## ordered CdS0.2Se0.8 [No. 44]
DFT (r2SCAN) results
electron effective mass: 0.10 m0

## ordered In0.8Al0.2Sb [No. 82]
DFT-PBE results
a-axis length: 10.35 Å
c: 6.553 Å
volumetric mass density: 5.177 g/cm³
mean nearest-neighbor separation: 2.786 Å
average distance from Sb to its 4 nearest neighbors: 2.838 Å

## ZrSi, (010) thin film, about 10 Å thick, with hafnium in place of the outermost zirconium
DFT-PBE results
mean nearest-neighbor separation: 2.566 Å
geometric thickness (center to center of the outermost atoms): 7.750 Å
substituent–host nearest-neighbor distance in the film: 2.637 Å

## tetragonal LaOCl(101) surface, 14.2 Å thick film
PET-OMat-S (machine-learned potential) results
surface energy γ: 0.7 J/m^2

## greenockite (CdS), (11-20) face, 12.4 Å thick film
HSE06@PBE results
theoretical energy gap: 2.6 eV
lab value: bulk CdS (P63mc): band gap = 2.42 eV

## ε-FeSi(001) surface, 4.4 Å thick film
DFT-PBEsol results
remark: doubtful
work function: 4.7 eV

## Li9P2N [No. 166]
DFT-PBEsol results
hole conductivity effective mass (directional harmonic mean): 0.931 m0
polycrystalline shear modulus in the Voigt-Reuss-Hill approximation: 17.66 GPa
Hill-averaged Young's modulus: 45.29 GPa
maximum zone-centre phonon frequency ω_max of the modelled cell: 668.5 cm⁻¹
Hill-averaged Poisson ratio: 0.282

## Mg2CdO3 [Immm], (010) surface, 6.7 Å film
rVV10 results
remark: doubtful: it includes the strain energy of another functional's geometry
surface energy γ: 0.8 J/m^2